DFT results

crystal & symmetry & system & theory & remark & result & measured \\
\hline
Co7Ag & P-6m2 & +2.4% uniaxial strain along [11-20] & PBEsol & - & mean transverse strain -0.735 % & - \\
RhBO$_3$ & R$\bar{3}$c, no. 167 & - & TM & - & hole mass (harmonic mean over directions) 1.990 m_e & - \\
NaBaP & F$\bar{4}$3m, no. 216 & - & PBEsol & - & formation energy -0.76 eV per atom & - \\
AuNiP & P4/nmm, no. 129 & - & LDA & - & density of states within about 0.2 eV of the Fermi level 0.649 states/eV per atom & - \\
Co$_4$NiAg$_3$ & R$\bar{3}$m, no. 166 & - & PBEsol+DMFT & - & calculated band gap 0.00 eV & - \\
quaternary Heusler CrFeCoGe & F$\bar{4}$3m, no. 216 & -0.8% biaxial strain in the (001) plane & HSE12s & - & magnetic moment 1.46 μB per atom & unstrained CrFeCoGe (F-43m): saturation moment per atom 0.75 μB (polycrystal, 5 K, M(H) in a PPMS) \\
Sb2AuTe4 & P3m1, No. 156 & - & rev-vdW-DF2 & - & formation energy 0.08 eV per atom & - \\
PuIr$_3$B$_2$ & P6/mmm, no. 191 & +0.8% biaxial strain in the (0001) plane & r2SCAN+SOC & - & density of states within about 0.2 eV of the Fermi level 0.569 states/eV per atom; largest spin moment on one atom 5.133 μB; largest orbital moment on one atom, in size 1.693 μB & - \\
NbZr$_3$Se$_6$Te$_2$ & P3m1, no. 156 & - & optPBE-vdW & - & volume 27.1 Å³ per atom & - \\
Zr2TiS3Se3 & R3 & +0.5% uniaxial strain along [11-20] & HSE06+D3 & - & volume 23.4 Å³ per atom & - \\
rutile tin(IV) oxide & - & - & PET-OMat-S (machine-learned potential) & - & volume 12.6 Å³ per atom & volume 11.91 Å³/atom (diffraction) \\
Rb$_2$MoBr$_6$ & Fm$\bar{3}$m, no. 225 & - & PET-OMat-S (machine-learned potential) & - & formation energy -1.27 eV per atom & - \\
SrCaS$_2$O$_8$ & R$\bar{3}$, no. 148 & - & r2SCAN & - & calculated smallest direct gap 6.973 eV & - \\
Au$_4$InSn$_2$Sb & I4/mmm, no. 139 & - & vdW-DF2 & - & formation energy -0.19 eV per atom & - \\
BaV$_2$SnO$_6$ & P4/mmm, no. 123 & - & PBEsol & doubtful & volume 11.5 Å³ per atom & - \\
RuCo3Ag & R3m & - & PBEsol & - & density of states within about 0.2 eV of the Fermi level 1.177 states/eV per atom; spin polarisation near the Fermi level -34.32 %; largest spin moment on one atom 1.688 μB & - \\
Pd$_4$Ag$_2$ZnCd & P4/mmm, no. 123 & - & PBEsol & - & lowest optical phonon at the zone centre (negative if imaginary) 84.46 cm⁻¹ & - \\
Li$_2$GeCl$_4$ & I4/mmm, no. 139 & - & LDA & - & hole mass (harmonic mean over directions) 0.181 m_e & - \\
LaAlSiO$_5$ & C2/c, no. 15 & - & TASK & - & onset of strong absorption (10 per μm) 7.251 eV; reflectance at 589 nm 7.356 %; refractive index at 589 nm 1.744; extinction coefficient at 589 nm 0.000; refractive index at 193 nm 2.046; extinction coefficient at 193 nm 0.082 & - \\
gallium orthotantalate (GaTaO$_4$) & Immm, no. 71 & - & SevenNet-0 (machine-learned potential) & - & energy relative to the Cmmm order 24.53 meV/atom & - \\
C4H5BrClN3 & P-1 & - & r2SCAN+D3(BJ) & - & volume 11.8 Å³ per atom & volume 11.97 Å³/atom (158 K, diffraction) \\
Ti4Co2AgIn4 & P2/m & +1.2% biaxial strain in the (001) plane & r2SCAN & doubtful: the average over energy may be far from the value at the Fermi level itself, and can even change the other way & density of states within about 0.4 eV of the Fermi level 0.654 states/eV per atom & - \\
Ca$_2$CdO$_3$ & C2/c, no. 15 & - & HSE06 & - & density 4.899 g/cm³; mean distance to the nearest neighbour 2.378 Å; lattice constant a 5.828 Å; lattice constant b 10.13 Å; lattice constant c 5.858 Å; β of the conventional cell 109.4 ° & - \\
Co2Ga2Ge & P-3m1 & - & PET-OMat-S (machine-learned potential) & - & formation energy -0.26 eV per atom & - \\